## rhombohedral CuFe (space group R-3m, No. 166), (11-20) surface, slab thickness = 7.4 Å
DFT (PBEsol) results
electron work function: 4.3 eV

## orthorhombic CoPd (space group Pmmn, No. 59), (100) surface, slab thickness = 7.9 Å
DFT (PBEsol) results
electron work function: 4.6 eV

## tetragonal WGeSi (space group I4mm, No. 107), (110) surface, slab thickness = 13.9 Å
optB86b-vdW results
electron work function: 4.5 eV

## B20 MnSi (space group P213), (001) surface, 6.7 Å film
DFT-LDA results
electron work function: 4.6 eV

## VWS2Se2, Fe_W in a sheet, Fe doping level: 16.7%
r2SCAN meta-GGA results
remark: doubtful
electron work function: 5.8 eV

## 3R-Nb2CS2, sheet, N = 2 layers
r2SCAN meta-GGA results
remark: doubtful
electron work function: 5.7 eV

## NaCl-type LaSe, (001) surface, slab thickness = 15.3 Å
DFT (PBEsol) results
electron work function: 2.6 eV

## FeB-type TiSi (space group Pnma, No. 62), (001) surface, slab thickness = 10.0 Å
DFT (PBEsol) results
electron work function: 4.2 eV

## NiAl, (110) film, ~12 Å thick, outermost Al replaced by Sn
r2SCAN meta-GGA results
electron work function: 4.2 eV

## hexagonal TaNb2N3 (space group P-6m2, No. 187), (11-20) surface, slab thickness = 7.3 Å
DFT (PBEsol) results
electron work function: 4.2 eV

## bcc Fe, (001) surface, slab thickness = 17.0 Å
r2SCAN meta-GGA results
electron work function: 3.7 eV
observed: work function = 4.67 eV ((001) face)

## trigonal TaSi2C3 (space group P3m1, No. 156), (11-20) surface, slab thickness = 7.9 Å
DFT-LDA results
electron work function: 4.4 eV

## Ir2P (space group Fm-3m), (111) surface, 12.9 Å film
rev-vdW-DF2 results
electron work function: 5.3 eV

## Pb2CGe (space group R3m), (11-20) surface, 6.6 Å film
DFT (PBEsol) results
electron work function: 4.1 eV

## YRe2 (space group P63/mmc), (10-10) surface, 4.7 Å film
r2SCAN meta-GGA results
electron work function: 3.1 eV

## InGaSe2 (space group P4/mmm), (110) surface, 8.6 Å film
DFT (PBE) results
electron work function: 4.6 eV